First-principles data

CuAu-ordered Ga0.5In0.5Sb
functional: PET-OMAD-S (machine-learned potential)
volume: 31.5 Å^3/atom

anatase TiO2 [I41/amd], +1% biaxial strain in the (001) plane
functional: PET-OMat-S (machine-learned potential)
volume: 11.8 Å^3/atom
experiment: unstrained TiO2 (I41/amd): volume = 12.01 Å³/atom (diffraction)